Ti₂NbCN₂ in I4/mmm by GGA-PBEsol => formation energy from the elements -1.45 eV/atom
MoVC₂ in R3m by r²SCAN => DOS within ~0.2 eV of EF 0.665 states/eV per atom, mean Fermi speed 3.495 10⁵ m/s, isotropically averaged Drude plasma energy 4.646 eV, in-plane Drude plasma frequency 4.634 eV, free-carrier plasma energy in the c direction 4.670 eV, ⟨ρλ⟩ (orientational average) 8.902 10⁻¹⁶ Ω m²
Cd₃HgTe₄ in P4̄3m by GGA-PBEsol => bulk modulus K 42 GPa
cristobalite-type BAsO₄, at a pressure of 6 GPa by GGA-PBE => mean atomic volume 10.9 Å³ per atom [measured: BAsO4 (I-4) at ambient pressure: volume = 11.26 Å³/atom (diffraction)]
IrF3 in R-3c by GGA-PBEsol => calculated minimum direct band gap 1.202 eV
antifluorite Li₂Te, at a pressure of 4.5 GPa by GGA-PBEsol => lattice parameter a 6.178 Å, ρ 3.986 g/cm3, mean nearest-neighbour (NN) spacing 2.675 Å, minimum first-shell coordination distance d_min of Li 2.675 Å, longest Li–X distance (X = first-shell neighbor) 2.675 Å, ΔV/V -12.03 % [measured: Li2Te (fluorite, Fm-3m) at ambient pressure: a = 6.5 Å (X-ray diffraction), density = 3.39 g/cm³ (X-ray)]
Ca₄S₃O in Pm3̄m by GGA-PBEsol (remark: doubtful: the cell and its end members may not have kept one structure) => ΔH_mix relative to CaS (Fm3̄m) and CaO (Fm3̄m) 179.2 meV per atom
NbMo in Cmme by GGA-PBEsol => mean atomic volume 16.3 Å³ per atom
beta-Mg₂Si by GGA-PBEsol => lattice parameter a 6.325 Å, ρ 2.014 g/cm3, mean nearest-neighbour (NN) spacing 2.739 Å, mean bond length at the Si site for 8-fold coordination 2.739 Å [measured: a = 6.35 Å (cF12), density = 1.94 g/cm³ (cubic, 298 K)]
Na₂Te in Fm3̄m by GGA-PBE => mean atomic volume 32.8 Å³ per atom [measured: volume = 32.42 Å³/atom (diffraction)]
GaAlN₂ in Pmc2₁ by PET-OMat-S (machine-learned potential) => mean phonon thermal conductivity κph at a temperature of 300 K 111.7 W/(m K), orientation-averaged phonon thermal conductivity at 300 K for isotopically pure material 117.9 W/(m K)
NbFeSb half-Heusler by GGA-PBEsol => bulk modulus K 184 GPa